Tc2MnCaO6 [Pmn21, no. 31] by r²SCAN+U → formation energy -2.18 eV per atom
Fe5O6Cl3 [P-3m1, no. 164] by r²SCAN → volume 17.0 Å³ per atom
Ga2S3O10F4 [P1, no. 1] by r²SCAN+rVV10 → volume 12.6 Å³ per atom
La2RbBr4Cl [I4/mcm, no. 140] by r²SCAN → volume 31.8 Å³ per atom
AlLiNa2F6 [Fm-3m, no. 225] by r²SCAN → formation energy -3.41 eV per atom
CuK2Sb [Cmcm, no. 63] by HSE → volume 33.2 Å³ per atom
lanthanum phosphide [Cmcm, no. 63] by GGA-PBE → volume 26.2 Å³ per atom; vs expt.: LaP (Fm-3m): volume 27.34 Å³/atom (diffraction)
Mn5Sb3O16 [P-1, no. 2] by r²SCAN+rVV10 → largest atomic moment 3.26 μB, magnetisation 0.83 T, size of the spin polarisation at Fermi level 100 %, lead of parallel spins over the best other order 14 meV per magnetic atom
RhEu2Si3 [Pmm2, no. 25] by r²SCAN → volume 21.3 Å³ per atom
IrSr2Si5 [Amm2, no. 38] by r²SCAN → density 5.29 g/cm³, energy above competing phases 10 meV/atom, cohesive energy 4.81 eV/atom, states at Fermi level 0.33 per eV per atom
potassium tetrafluorocuprate(II) [P21/c, no. 14] by r²SCAN → volume 16.1 Å³ per atom; vs expt.: K2CuF4 (I4/mmm): volume 15.64 Å³/atom (diffraction)
antifluorite sodium telluride by GGA-PBE → volume 32.9 Å³ per atom; vs expt.: volume 32.60 Å³/atom (diffraction)
Ru4KP4 [Cmmm, no. 65] by r²SCAN+rVV10 → magnetic moment 0.00 μB per atom
ReTeCl [P-1] by HSE → calculated least direct gap 1.70 eV
SnCo13La6 [I4/mcm, no. 140] by r²SCAN → magnetic moment 1.04 μB per atom
sulfur tetrachloride [P-1, no. 2] by r²SCAN+D4 → density 2.01 g/cm³, energy above competing phases 42 meV/atom
BaLaScO4 [Cmcm] by GGA-PBE → formation energy -3.26 eV per atom
AlCuNb [Amm2, no. 38] by r²SCAN → volume 14.5 Å³ per atom
NaC2N3 [C2, no. 5] by r²SCAN → density 2.14 g/cm³, energy above competing phases 32 meV/atom, cohesive energy 5.33 eV/atom
monoclinic perovskite NiPrO3 by HSE → volume 11.2 Å³ per atom; vs expt.: NiPrO3 (Pnma): volume 11.12 Å³/atom (diffraction)
ordered K0.5Li0.5NdMo2O8 [C2/c, no. 15] by r²SCAN+rVV10 → volume 13.5 Å³ per atom; vs expt.: volume 13.83 Å³/atom (diffraction)
CrBaS2 [P4/nmm, no. 129] by r²SCAN → density 4.32 g/cm³, energy above competing phases 13 meV/atom, cohesive energy 4.52 eV/atom, states at Fermi level 0.09 per eV per atom
Rb7Br9 [P2/m, no. 10] by HSE → calculated least direct gap 3.17 eV
NaSc2O4H [P-3m1] by HSE → calculated least direct gap 6.35 eV
FeCsO2 [I-42d, no. 122] by r²SCAN linear response → magnon speed by linear response 59.6 km/s
Nb4O5 [I4/mmm, no. 139] by r²SCAN → formation energy -1.94 eV per atom
Co2Nb4O13 [P-1] by r²SCAN+U → largest atomic moment 2.95 μB, magnetisation 0.00 T, lead of parallel spins over the best other order -129.3 meV per magnetic atom
scheelite-type PbWO4 [I41/a] by r²SCAN, of the electrons alone, at long wavelengths → refractive index 2.137, birefringence 0.062; vs expt.: refractive index 2.269 (stolzite, at 589 nm), size of the birefringence 0.08 (stolzite, at 589 nm)
PdSr2O3 [Immm, no. 71], start: HSE06 by G0W0 from HSE06 (with r²SCAN's spin-orbit coupling added) → least direct gap by G0W0 from HSE06 with spin-orbit coupling 3.19 eV, excess of the least direct gap over the band gap by G0W0 from HSE06 with spin-orbit coupling 0.34 eV
BiLiO2 [Cc, no. 9] by r²SCAN+rVV10 → volume 13.9 Å³ per atom; vs expt.: BiLiO2 (Ibam): volume 14.51 Å³/atom (diffraction)
Fe5O12P2 [P-1, no. 2] by r²SCAN+U → density 4.29 g/cm³
Tl2TiB2O6 [R-3, no. 148] by r²SCAN+rVV10 → magnetic moment 0.00 μB per atom